Calculated properties

* monoclinic Li$_{2}$CO$_{3}$(001) slab, film thickness 8.4 Å: PBE electron affinity 0.98 eV
* KMo$_{3}$S$_{3}$(0001) slab [P6$_{3}$/m], film thickness 10.9 Å: LDA surface energy 1.27 J/m2
* ordered Hf$_{0.5}$Zr$_{0.5}$O$_{2}$(010) slab [P2$_{1}$/m], film thickness 5.4 Å: PBEsol electron affinity 2.55 eV
* PbSnSeTe(11$\bar{2}$0) slab [R3m], film thickness 4.4 Å: r2SCAN (remark: doubtful: it includes the strain energy of another functional's geometry) surface energy 0.19 J/m2
* Sb$_{2}$Se$_{2}$Te [R$\bar{3}$m], substitutional Ge on the Sb site (GeSb), 1 in every 14, with +3% equibiaxial strain parallel to (0001) in the ordered crystal's frame: PBE+D3(BJ) substitution energy 0.39 eV
* BiSbTe$_{3}$ [R3m], freestanding sheet, 2L: PBEsol+D3(BJ) (remark: doubtful) electron affinity 4.50 eV
* ordered Sn$_{0.5}$Si$_{0.5}$O$_{2}$ [Cmmm]: PBEsol lattice constant a 6.275 Å, lattice constant b 6.437 Å, lattice constant c 2.956 Å
* 4H-PbI2 [P63mc], sheet, 1 layer: PBE0@PBE electron affinity 3.27 eV
* ordered Mg$_{0.5}$Cd$_{0.5}$S$_{0.5}$Te$_{0.375}$Se$_{0.125}$ [Imm2]: PET-OMAD-S (machine-learned potential) volume 27.5 Å³/atom
* bcc Au: optB88-vdW mean Fermi velocity 14.05 10⁵ m/s
* Ni$_{3}$Zn$_{2}$O$_{8}$ [P6$_{3}$mc], substitutional P on the O site (PO) (next to 3 Ni), on 1 of 16 sublattice sites: r2SCAN (remark: doubtful) mean distance from the doped site to its 3 nearest neighbours 1.621 Å
* BiSb$_{3}$Se$_{6}$ [Cm], neutral Sb monovacancy (VSb) (site 2 of 3), 30-site supercell: r2SCAN+D3(BJ) mean outward shift of the defect site's first shell of neighbours 0.045 Å, largest shift of a host atom 0.327 Å
* WMoC(100) slab [I$\bar{4}$m2], film thickness 4.3 Å: PBE work function 4.15 eV
* In2AlP3 [P1]: PBEsol hole mass (harmonic mean over directions) 0.209 m_e
* RuCoGeSi, (100) slab, around 14 Å in thickness, indices relative to the ordered structure's axes, outermost Ge exchanged for Pb: PBE work function 3.81 eV
* orthorhombic CrB: WC density of states within about 0.2 eV of the Fermi level 0.682 states/eV per atom, mean Fermi velocity 3.351 10⁵ m/s
* NiCuAl [P3m1], neutral Ni monovacancy (VNi), 27-atom host supercell, chemical potentials taken from the elemental phases: RPBE (remark: doubtful: it includes the strain energy of another functional's geometry) formation energy 1.50 eV
* Li2TaNbO6 [R-3], (11-20) surface, 10.4 Å film: PBEsol (remark: doubtful: the cells may differ in a second way, such as a distortion that only some of them made, so their differences needn't come from the stated change) computed band gap 2.99 eV
* SiO2 [P6222]: WC volume 13.9 Å³/atom; vs expt.: volume 13.23 Å³/atom (diffraction)
* ordered Hf$_{0.5}$Ti$_{0.5}$Si$_{2}$ [F222]: PBEsol volume 14.8 Å³/atom
* In$_{2}$Al$_{2}$N$_{3}$As [Pm], substitutional Si on the As site (SiAs), on 1 of 4 sublattice sites: PBEsol (remark: doubtful) net spin moment of the cell 0.267 μB, largest spin moment on one atom 0.048 μB
* Ta6Mo [C2/m], (001) surface, 14.5 Å film: RPBE work function 3.15 eV
* perovskite MgGeO$_{3}$(100) slab [Pnma], film thickness 7.7 Å: PBEsol mean distance to the nearest neighbour 1.876 Å, distance between the film's outermost nuclei 7.173 Å, shortest distance between two atoms 1.790 Å
* CoNiAl$_{2}$(110) slab [P4/mmm], film thickness 8.0 Å: PBEsol density of states within about 0.2 eV of the Fermi level 0.626 states/eV per atom